Computed values

We ran DFT (PBE) on a (101̄1)-oriented rh-In₂O₃ surface (4.6 Å thick film) and found that its theoretical smallest direct gap is 1.040 eV. As measured, bulk In2O3 (Ia-3) has a band gap of 2.61 eV. When a (112̄0)-oriented InGaS₃ surface (R3c, #161) (12.7 Å thick film) is calculated with HSE06@PBE, the theoretical smallest direct gap is 2.438 eV. In the lab, bulk InGaS3 (P61) shows a band gap of 2.73 eV (imaging spectroscopic ellipsometry).